| Formula | Symmetry | Case | measured | Method | Volume [Å³ per atom] |
|---|---|---|---|---|---|
| BaAg<sub>2</sub>AlS<sub>4</sub> | No. 23 | - | - | PET-OMAD-S (machine-learned potential) | 22 |
| ordered LaRuSi<sub>0.75</sub>Ge<sub>0.25</sub> | No. 107 | - | - | r²SCAN+SOC | 22 |
| BaZrN<sub>2</sub> | No. 129 | - | - | PET-OMat-S (machine-learned potential) | 19 |
| TiAl4 | I4/m | - | - | LDA | 15 |
| damiaoite (PtIn<sub>2</sub>) | - | +2.4% biaxial strain in the (111) plane | unstrained PtIn2 (Fm-3m): volume = 21.48 Å³/atom (diffraction) | LDA | 22 |
| RbCeS<sub>2</sub> | No. 166 | +2.4% uniaxial strain along [1-100] | unstrained RbCeS2 (R-3m): volume = 29.77 Å³/atom (293 K, diffraction) | MACE-MPA-0 (machine-learned potential) | 30 |
| ordered MgSe<sub>0.5</sub>Te<sub>0.5</sub> | No. 122 | - | - | SCAN+rVV10 | 29 |
| RbAgSe | No. 129 | - | - | r²SCAN | 28 |